Computed values

At the LDA level, GaBNSb (R3m) shows a volume per atom of 14.7 Å3/atom. According to PBE, ReSTe (F-43m) (-0.75% (001) biaxial strain) has a strain energy per atom of 1.075 meV per atom and an average of the two in-plane principal stresses (tension taken as positive) of -1.034 GPa. At the PBEsol+U level, ZnCdSSe (R3m) (-0.5% (0001) biaxial strain) shows a strain energy per atom of 0.390 meV per atom and an average of the two in-plane principal stresses (tension taken as positive) of -0.515 GPa. According to r2SCAN, Mg2ZrTiO6 (I4mm) has a CBM effective mass of 0.52 m₀. According to r²SCAN+rVV10, HfSi2C3 (P3m1) has a volume per atom of 11.4 Å3/atom. According to PBEsol, bcc iron (under uniaxial strain of +0.75% in the [110] direction) has a Fermi-level density of states of 0.957 states/eV per atom, an average Fermi velocity of 4.138 10⁵ m/s, a spin polarization near E_F of 49.13 %, a highest spin magnetic moment among all atomic sites of 2.166 μ_B and a σ (uniaxial, tension positive) of 1.905 GPa. Experimentally, unstrained Fe (Im-3m) has an ordered moment of 2.2 μB (for Fe, polarized neutron diffraction). At the PBEsol level, GaAgCs2Cl6 (Fm-3m) shows a theoretical lowest direct band-gap energy E_dir of 0.676 eV. According to PBEsol, SiGe (P3m1) (+3.6% biaxial strain parallel to (0001), zero out-of-plane strain) has a ⟨d_NN⟩ of 2.433 angstrom, a shortest center-to-vertex distance in the Si coordination polyhedron of 2.426 angstrom and a maximum distance from Si to its first-shell neighbors of 2.475 angstrom. According to SevenNet-l3i5 (machine-learned potential), VNb4N5 (I4/m) has a G_H of 79.15 GPa, a Hill Young's modulus E_H of 217.9 GPa, an elastic stiffness c11 of 452.5 GPa, an elastic stiffness c12 of 258.5 GPa, an elastic stiffness c13 of 175.5 GPa and an elastic stiffness c33 of 516.5 GPa. At the GW (G0W0 from PBE) level, Ruddlesden–Popper Ta2SrLi2O7 (I4/mmm) shows a theoretical lowest direct band-gap energy E_dir of 4.161 eV. In experiments on Ta2SrLi2O7 (Cmcm), the optical gap is 3.9 eV (roughly, at an unstated temperature, by diffuse reflectance, on a powder). According to LDA, CuAu-ordered AlGaN2 (P-4m2) (+1% biaxial strain in the (001) plane) has a strain energy per atom of 1.671 meV per atom and an average of the two in-plane principal stresses (tension taken as positive) of 2.570 GPa. At the r2SCAN level, ScBi2Ag3Se6 (P-3m1) shows a CBM effective mass of 0.16 m₀. At the SevenNet-0 (machine-learned potential) level, NiCoRu2 (P-6m2) shows a lowest optical phonon frequency at Γ (imaginary shown as negative) of 75.00 cm⁻¹. At the PBEsol level, Cd7Si (P4/mmm) shows an electronic density of states near the Fermi level (within about 0.2 eV) of 0.350 states/eV per atom. At the SevenNet-l3i5 (machine-learned potential) level, Hf3ZrSe8 (Cmmm) shows a volume per atom of 23.3 Å3/atom. According to PBEsol, RuCoAl2 (P4/mmm) (at 3 GPa) has a relative volume change of -1.415 %. According to PBE, Zn7MgO8 (Pm) (under uniaxial strain of +0.8% in the [010] direction) has a volume per atom of 12.3 Å3/atom. At the PBE+D3(BJ) level, TaS2 (tantalum disulfide) (R-3m) shows a mass density of 7.129 g/cm^3, a ⟨d_NN⟩ of 2.466 angstrom, a length of lattice vector a of 3.329 angstrom, a c of 17.85 angstrom and a closest interatomic contact involving tantalum of 2.466 angstrom. As measured, TaS2 (2s, P63/mmc) has a density of 6.93 g/cm³ (x-ray). At the PET-OMAD-S (machine-learned potential) level, Bi3Sr5 (P6_3/mcm) shows a ΔE_f of -0.92 eV per atom. At the LDA level, InAuNCl (R3m) (remark: doubtful: it includes the strain energy of another functional's geometry) shows a ΔE_f of 0.17 eV per atom. At the MACE-MPA-0 (machine-learned potential) level, L11 PtPd shows a volume per atom of 15.5 Å3/atom. According to r2SCAN, quartz (silica) (P3_221) has a theoretical lowest direct band-gap energy E_dir of 6.671 eV. In the lab, SiO2 (P42/mnm) shows an optical gap of 8.75 eV (single crystal, 290 K, optical absorption threshold). According to PET-OMat-S (machine-learned potential), PdCo8Fe3 (P2/m) (+1% (010) biaxial strain) has a volume per atom of 11.5 Å3/atom. According to LDA, Al2NP (P3m1) has a G_H of 58.26 GPa, a Hill Young's modulus E_H of 150.9 GPa, an elastic stiffness c11 of 195.9 GPa, an elastic stiffness c12 of 83.24 GPa, an elastic stiffness c13 of 72.92 GPa and an elastic stiffness c33 of 262.3 GPa. At the PBE+U level, RbMnSbO4 (Pnma) shows a length of lattice vector a of 9.152 angstrom, a length of lattice vector b of 6.353 angstrom and a c of 9.970 angstrom. According to GW (G0W0 from LDA), 1T-tin diselenide (P-3m1) (+2% (0001) biaxial strain) has a theoretical lowest direct band-gap energy E_dir of 0.637 eV. Measurements on unstrained SnSe2 (CdI2 type (C6), P-3m1) find a smallest direct gap of 1.62 eV (direct transition, optical absorption). At the PBE level, Al3PAsSb (Imm2) (remark: doubtful: it includes the strain energy of another functional's geometry) shows a ΔE_f of -0.37 eV per atom. At the rev-vdW-DF2 level, Bi2O3 (bismuth oxide) (Fd-3m) shows a G_H of 18.55 GPa, a Hill Young's modulus E_H of 48.07 GPa, an elastic stiffness c11 of 57.85 GPa, an elastic stiffness c12 of 29.79 GPa and an elastic stiffness c44 of 22.37 GPa. Measurements on Bi2O3 (β (tetragonal)) find a Young's modulus of 90 GPa (490 nm film on fused quartz, (021) oriented, nanoindentation). According to r2SCAN, Laves phase Bi2K (remark: doubtful: it includes the strain energy of another functional's geometry) has a ΔE_f of -0.32 eV per atom. According to optB88-vdW, cubic palladium diselenide has a volume per atom of 20.6 Å3/atom. When PdSe2 (Pbca) is measured, the volume is 21.20 Å³/atom (diffraction). At the PBE level, TaBaO3 (Pm-3m) shows a ΔE_f of -2.86 eV per atom. At the MACE-MPA-0 (machine-learned potential) level, Mg4SiGe3N8 (P1) shows a G_H of 61.16 GPa, a Hill Young's modulus E_H of 159.1 GPa, a Voigt-Reuss-Hill Poisson ratio ν_VRH of 0.301, a polycrystalline longitudinal sound velocity of 7.552 km/s, a polycrystalline transverse sound velocity of 4.032 km/s and an elastic-constant Debye temperature T_D of 576.9 K.